Calculations on NaAgSe (space group P4/nmm) with PET-OMat-S (machine-learned potential) yield a softest optical mode frequency at q = 0 (negative if unstable) of 50.37 cm⁻¹. With AM05, we obtain for AgCuCoSn (space group R3m) a near-Fermi-level density of states (DOS, window half-width ≈ 0.2 eV) of 0.934 states/eV per atom, a spin polarization near E_F of -60.50 % and a largest local magnetic moment (spin contribution) of 1.383 Bohr magnetons. Calculations on ordered Sc0.8Ga0.2N (space group R-3m) with DFT-PBEsol (remark: doubtful: the gap is so narrow that the bands may be inverted) yield an effective mass of electrons of 0.29 m₀. With DFT-PBEsol, we obtain for La2LuScO6 (space group P-6m2) an E_f of -3.55 eV per atom. Calculations on Cs2Sn2Cl3Br3 (space group P-4m2) with DFT-PBE yield a cell length a of 5.786 Å, a cell parameter along the c axis of 11.54 Å, a density of 3.649 g/cm³, a mean nearest-neighbor separation of 3.102 Å, a shortest Cs–X distance (X in the first shell) of 4.001 Å and a distance from cesium to the furthest atom in its first coordination sphere of 4.174 Å. Calculations on In2GaAlO6 (space group P-6m2) (-1.5% biaxial strain in the (11-20) plane) with DFT-PBE yield a V/N of 11.5 Å³ per atom. Calculations on ordered HgS0.2Se0.8 (space group I-4m2) with PET-OMAD-S (machine-learned potential) yield an E_f of -0.20 eV per atom. Measurements on AgGaTe2 (I-42d) find a volume of 29.51 Å³/atom (diffraction). With optB88-vdW, we obtain for AgGaTe2 (space group R3m) a V/N of 27.0 Å³ per atom. Calculations on InGa2AlSe6 (space group R3) (-1% uniaxial strain along [0001]) with DFT (LDA) yield a V/N of 21.4 Å³ per atom. Calculations on V3Si4As2 (space group C222) with DFT-r2SCAN yield a near-Fermi-level density of states (DOS, window half-width ≈ 0.2 eV) of 0.370 states/eV per atom. In the lab, MgGeN2 (Pna21) shows a band gap of 4.28 eV (film, optical transmittance). Calculations on MgGeN2 (space group P3m1) (+1.5% uniaxial strain along [0001]) with HSE06@PBE yield a calculated band gap E_g of 1.48 eV. Calculations on Hf2NiCu (space group Amm2) (+1.6% biaxial strain in the (010) plane) with revTPSS (remark: doubtful: the average over energy may be far from the value at the Fermi level itself, and can even change the other way) yield a near-Fermi-level density of states (DOS, window half-width ≈ 0.2 eV) of 0.988 states/eV per atom. With r²SCAN+D4, we obtain for InB3Sb4 (space group P-43m) (remark: doubtful) an empirically predicted hardness H_V of 7.150 GPa, a polycrystalline P-wave velocity of 4.901 km s⁻¹, a S-wave velocity of the polycrystalline material of 2.809 km s⁻¹ and a Debye temperature (elastic) of 331.9 K. Calculations on erniggliite (Tl2As2SnS6) with DFT-PBEsol (remark: doubtful) yield a one-third of the trace of the high-frequency dielectric tensor of 9.196 and a n_∞ (orientational average) of 3.032. Calculations on GeSb2S4 (space group R3m) (+1.5% biaxial strain in the (0001) plane) with rev-vdW-DF2 yield a strain energy of 2.904 meV/atom and a mean biaxial stress (tension positive) of 1.401 GPa. With DFT-PBEsol, we obtain for IrPt3Si4 (space group Pm) (+4.5% shear strain between [001] and [010]) a near-Fermi-level density of states (DOS, window half-width ≈ 0.2 eV) of 0.248 states/eV per atom. With r²SCAN+rVV10, we obtain for SnGe4S2Se3 (space group R3m) an E_f of -0.26 eV per atom. Calculations on Cd3PSb (space group Cmme) with DFT-PBE yield a V/N of 27.5 Å³ per atom. Experiment gives SiC (P63mc) a formation enthalpy of -66.6 kJ/mol, or -0.345 eV/atom (4H). With DFT-PBE, we obtain for 4H-SiC (started as P63mc) an E_f of -0.27 eV per atom. Calculations on HfZr3Se8 (space group P-43m) (at 2 GPa) with HSE06@PBE yield a calculated band gap E_g of 1.50 eV. Calculations on CdCoCl4 (space group C2/m) with rev-vdW-DF2 yield a magnetic moment of 0.50 Bohr magnetons per atom. Experimentally, GeSe (Pnma) at ambient pressure has a volume of 22.91 Å³/atom (diffraction). Calculations on GeSe (space group P63mc) (at 2 GPa) with PET-OMAD-S (machine-learned potential) yield a V/N of 25.5 Å³ per atom. Calculations on CeAg2P2 (space group P4/nmm) with DFT-PBEsol (remark: doubtful) yield a near-Fermi-level density of states (DOS, window half-width ≈ 0.2 eV) of 1.402 states/eV per atom and a spin polarization near E_F of 80.45 %. With DFT-PBEsol, we obtain for Ti2SnGeO8 (space group Cmm2) a hole eff. mass (directional harmonic avg.) of 1.626 m₀.